1. AgCuIn4 [I422], Mg substituting for Ag, 1 in 4: PBE a 6.935 Å, unit cell dimension c 5.519 Å, ⟨d⟩ from the doped site to its 10 NNs 2.939 Å, ΔV_atom/V_atom 1.027 %
2. Ba2TiSnO6 [Amm2, no. 38]: PBEsol a 8.060 Å, cell parameter along the b axis 5.790 Å, unit cell dimension c 5.815 Å
3. ordered Zr0.5Ti0.5N [R-3m, no. 166]: PBEsol a 3.106 Å, unit cell dimension c 15.15 Å, theoretical density 6.575 g/cm³, mean nearest-neighbor separation 2.169 Å, smallest interatomic separation 2.144 Å
4. Si2CGe [P-4m2, no. 115], substitutional Al impurity at the Si site (next to 4 C), dopant: Al, 25%: r²SCAN a 3.418 Å, unit cell dimension c 10.49 Å, ⟨d⟩ from the doped site to its 4 NNs 2.057 Å, ΔV_atom/V_atom 1.585 %
5. TaMoS2Se2 [P-6m2, no. 187]: PBE+D3(BJ) a 3.290 Å, unit cell dimension c 12.30 Å
6. SnCSi6 [P-42m]: PBE a 5.378 Å, unit cell dimension c 5.254 Å
7. PtNiTe2 [R3m, no. 160], substitutional Fe impurity at the Ni site, doped with 25% iron and biaxially strained by +1% in the (0001) plane: rev-vdW-DF2 a 3.917 Å, unit cell dimension c 19.57 Å, ⟨d⟩ from the doped site to its 6 NNs 2.579 Å, ΔV_atom/V_atom 0.499 %
8. ordered Ge0.5Si0.5O2 [P-421m, no. 113], substitutional Sn impurity at the Ge site, 1 of 4 replaced: r²SCAN a 4.345 Å, unit cell dimension c 5.649 Å, ⟨d⟩ from the doped site to its 6 NNs 1.999 Å, ΔV_atom/V_atom 3.964 %
9. Cs2HgF4 [I4/mmm], under -1.5% of biaxial strain in the (001) plane (on the ordered crystal's own axes): LDA a 4.469 Å, unit cell dimension c 14.22 Å; vs experiment: unstrained Cs2HgF4 (I4/mmm): a = 4.625 Å (single crystal, single-crystal diffraction)
10. PdSeS [Pca21, no. 29]: PBE a 5.763 Å, cell parameter along the b axis 5.642 Å, unit cell dimension c 8.578 Å, theoretical density 5.179 g/cm³, mean nearest-neighbor separation 2.298 Å, smallest interatomic separation 2.273 Å
11. Y2Sc2AlN5 [R3m], C substituting for N (next to 3 Al and 3 Y), 6.67% C: PBEsol a 3.250 Å, unit cell dimension c 39.17 Å, ⟨d⟩ from the doped site to its 6 NNs 2.312 Å, ΔV_atom/V_atom 0.851 %
12. SnGe4Si [Imm2, no. 44]: PBEsol a 4.088 Å, cell parameter along the b axis 4.104 Å, unit cell dimension c 17.33 Å